DFT results

Pd20Te7 (space group R-3), Ag substituting for Pd (site 3 of 4), 1 in 20; r2SCAN (remark: doubtful: the result may have an error that comes from the set-up or the analysis); mean dopant-site bond length (CN = 10): 2.929 angstrom
Ba5Se4Te (space group Immm), (100) surface, 7.0 Å film; HSE06; computed E_g (direct): 1.798 eV
rhombohedral Ba6Sr8Ni(0001) (space group R-3), slab thickness = 13.9 Å; HSE06 (remark: doubtful: it includes the strain energy of another functional's geometry); surface formation energy: 0.30 J/m^2
monoclinic Ga4Al2N3P3 (space group P2), Si dopant on an Al site (site 1 of 2), 1-in-8 replacement; PBEsol; unit-cell parameter a: 4.972 angstrom; cell parameter along the b axis: 4.913 angstrom; cell length c: 7.834 angstrom; mean dopant-site bond length (CN = 2): 1.820 angstrom; per-atom volume change ΔV/V_0: -0.319 %
monoclinic ZrTeSe4 (space group C2/m), neutral vacant Te site, pure-element reservoirs, 36-atom supercell; SevenNet-l3i5+D3(BJ) (machine-learned potential) (remark: doubtful: the cell, or its vacuum, may be too small for this result); formation energy: 1.11 eV
cubic WCrFeAl (space group F-43m), neutral Al on the W site, 32-site supercell; PBEsol; density of electronic states g(E) within roughly 0.4 eV on either side of the Fermi level: 0.879 states/eV per atom; DOS spin polarization near E_F: -50.68 %; net spin magnetic moment per cell: 10.73 μB; highest spin magnetic moment among all atomic sites: 1.470 μB
Y5Sc3 (space group P4mm), neutral Y interstitial, 32-atom cell, Y-rich; MACE-MPA-0 (machine-learned potential); formation energy: 1.61 eV
monoclinic Ag4Zn2Ga5 (space group C2/m); PBEsol; lowest ω_opt(Γ) (< 0 if imaginary): 32.57 1/cm
orthorhombic BaZnIn4(110) (space group Cmcm), slab thickness = 4.5 Å; HSE06; E_vac − E_F: 3.35 eV
orthorhombic Ga3AlSb4 (space group C2221), neutral vacant Ga site (site 1 of 2), pure-element reservoirs, 32-atom supercell; r²SCAN+D3(BJ)-ATM (remark: doubtful); formation energy: 2.79 eV
Sc4FeTe (space group C2/c), (001) surface, 10.1 Å film; r²SCAN+rVV10; density of electronic states g(E) within roughly 0.2 eV on either side of the Fermi level: 0.928 states/eV per atom
Na2In2GeSe6 (space group Cc), neutral Se vacancy (site 5 of 6), 44-atom cell, from the pure elements; r2SCAN; formation energy: 2.34 eV
scheelite-type hafnium germanate, Ru dopant on a Hf site, 1-in-4 replacement; r2SCAN (remark: doubtful: differences from other cells or methods may come from unequal k-meshes, smearings or other settings); highest spin magnetic moment among all atomic sites: 1.345 μB
trigonal Ti6Pb2O (space group P-3m1); r2SCAN; density of electronic states g(E) within roughly 0.4 eV on either side of the Fermi level: 0.941 states/eV per atom
In4Se3S, Cl dopant on a Se site (site 3 of 3) in a sheet, 1-in-12 replacement; vdW-DF3-opt2 (remark: doubtful); E_vac − E_F: 4.31 eV
Zr2PdSe6 (space group C2/m), (100) surface, 9.9 Å film; r2SCAN; surface formation energy: 0.49 J/m^2
tetragonal NpSbSe (space group P4/nmm), neutral vacant Sb site, pure-element reservoirs, 24-atom supercell; HSE06 (remark: doubtful: it includes the strain energy of another functional's geometry); formation energy: 0.98 eV
Ni3C (space group R-3c), Al substituting for Ni, 16.7% Al; HISS; density of electronic states g(E) within roughly 0.4 eV on either side of the Fermi level: 0.236 states/eV per atom
monoclinic MgCd3S3Se (space group Cm); PBEsol; computed energy gap: 1.18 eV
tetragonal CeAgAs2(100) (space group P4/nmm), slab thickness = 6.1 Å; PBEsol+SOC; density of electronic states g(E) within roughly 0.2 eV on either side of the Fermi level: 1.667 states/eV per atom; highest spin magnetic moment among all atomic sites: 0.591 μB; maximum absolute local orbital moment: 0.541 μB
monoclinic SnGe4S2Te3 (space group Cm), Se dopant on a S site (3-fold site), 1-in-6 replacement; PBEsol; substitution energy: 0.03 eV
orthorhombic Ca3Zn (space group Cmcm), neutral vacant Ca site (6-fold site), 24-site supercell; HSE06; density of electronic states g(E) within roughly 0.4 eV on either side of the Fermi level: 0.813 states/eV per atom
triclinic ReSi5N8 (space group P1), intermediate pair configuration; LDA (remark: doubtful: it includes the strain energy of another functional's geometry); defect–defect interaction energy (negative if attractive): -1.224 eV
Bi4S5Se (space group C2/m), (010) surface, 8.1 Å film; MS1; valence band maximum below the vacuum level: 5.46 eV
CuAgZnBr4 (space group P222); BLYP; longitudinal wave speed c_L in a polycrystal: 2.623 km/s; polycrystalline shear wave velocity: 1.175 km/s; Θ_D (elastic): 127.0 K
orthorhombic Cs2CoSiO4 (space group Cmc21); r2SCAN; unit-cell parameter a: 5.816 angstrom; cell parameter along the b axis: 12.48 angstrom; cell length c: 8.141 angstrom; vs lab value: a = 5.825, b = 12.433, c = 8.157 Å (diffraction, on the paper's own axes)
trigonal Ru7Ir5 (space group P3m1), Ni dopant on a Ru site (site 3 of 7), x_Ni = 14.3%; r2SCAN; unit-cell parameter a: 2.712 angstrom; cell length c: 25.62 angstrom; mean dopant-site bond length (CN = 12): 2.634 angstrom; per-atom volume change ΔV/V_0: -1.423 %
cubic Yb4Bi3 (space group I-43d), neutral Yb on the Bi site, 28-atom supercell, Yb-rich conditions; MACE-MPA-0 (machine-learned potential); formation energy: 0.09 eV
hexagonal Ti4ZnN3 (space group P63/mmc), Bi dopant on a Ti site (6-fold site), x_Bi = 12.5%; r2SCAN; density of electronic states g(E) within roughly 0.4 eV on either side of the Fermi level: 0.425 states/eV per atom
monoclinic Ni2Au2In (space group C2/c), Sn dopant on an In site, 1-in-6 replacement; r2SCAN; substitution energy: 0.11 eV
orthorhombic CuBiSF2(100) (space group Cmcm), slab thickness = 3.8 Å; r²SCAN+D3(BJ)+SOC (remark: doubtful: it includes the strain energy of another functional's geometry); surface formation energy: 0.32 J/m^2
monoclinic AgPbAsS3(001) (space group P21/c), slab thickness = 10.8 Å; PET-MAD-S 1.6 (machine-learned potential); surface formation energy: 0.25 J/m^2